Task: estimate the hybrid DFT (HSE06) result for stannite Cu2ZnGeS4 in I-42m (+0.8% uniaxial strain along [001]).
Answer: lattice constant a 5.292 Å, lattice constant c 10.82 Å, density 4.311 g/cm³, mean distance to the nearest neighbour 2.277 Å, shortest distance from S to its first shell of neighbours 2.244 Å and longest distance from S to its first shell of neighbours 2.367 Å
As measured, unstrained Cu2ZnGeS4 (I-42m) has a = 5.342 Å (reported as stannite, Cu/Zn disorder likely, X-ray diffraction). As measured, unstrained Cu2ZnGeS4 (stannite, I-42m) has a density of 4.354 g/cm³ (300 K, X-ray).

Task: estimate the DFT (r2SCAN) result for VRh3 in #166.
Answer: lattice constant a 5.336 Å, lattice constant c 6.539 Å, density 11.11 g/cm³, mean distance to the nearest neighbour 2.668 Å and mean distance from V to its 12 nearest neighbours 2.669 Å

Q: What does DFT (LDA) give for rhombohedral LaFeO3?
A: The density of states within about 0.2 eV of the Fermi level is 0.625 states/eV per atom, the spin polarisation near the Fermi level is -69.54 % and the largest spin moment on one atom is 2.153 μB.
In experiments on LaFeO3 (orthorhombic perovskite, Pnma), the ordered moment is 4.6 μB (for Fe).

Task: estimate the DFT-PBEsol result for half-Heusler LiInGe in #216.
Answer: volume 20.7 Å³ per atom

Q: What does HISS+SOC give for CdN6 in #5 (remark: without LO-TO splitting)?
A: The highest zone-center phonon is 2300 cm⁻¹.

Task: estimate the DFT (LDA) result for ordered SnS0.25Te0.75 in #166 (remark: without LO-TO splitting).
Answer: highest zone-center phonon 187 cm⁻¹

Q: What does OFR2 give for Ba2SrNa in #99?
A: The volume is 54.5 Å³ per atom.

Q: What does hybrid DFT (HSE06) give for Al2GaN2As in #156?
A: The lowest optical phonon at the zone centre (negative if imaginary) is 80.72 cm⁻¹.

Q: What does DFT (r2SCAN) give for CeSeH in #194 (remark: doubtful: so small a gap may close between the k-points)?
A: The theoretical band gap is 0.06 eV.

Task: estimate the rVV10 result for ordered Hf0.5Zr0.5S0.75Se1.25 in #156.
Answer: bulk modulus 37 GPa

Q: What does DFT (r2SCAN) give for Sn3As2Se5S in #1?
A: The theoretical band gap is 0.20 eV.

Task: estimate the optB86b-vdW result for MgCuAl in #74.
Answer: volume 15.7 Å³ per atom

Q: What does HISS give for Pb3SnSe4 in C2/m?
A: The theoretical band gap is 0.54 eV.

Q: What does PET-MAD-S 1.6 (machine-learned potential) give for chalcopyrite In0.5Ga0.5As?
A: The volume is 25.5 Å³ per atom.

Q: What does rVV10+SOC give for Ge2NiF6 in P-3?
A: The hole mass (harmonic mean over directions) is 3.898 m_e, the largest spin moment on one atom is 1.688 μB and the largest orbital moment on one atom, in size is 0.151 μB.

Task: estimate the hybrid DFT (HSE06) result for chalcopyrite ZnGeAs2 in #122 (-1% uniaxial strain along [100]) (remark: without LO-TO splitting).
Answer: highest zone-center phonon 280 cm⁻¹
As measured, unstrained ZnGeAs2 (I-42d) has a highest zone-centre phonon of 276 cm⁻¹ (room-temperature micro-Raman).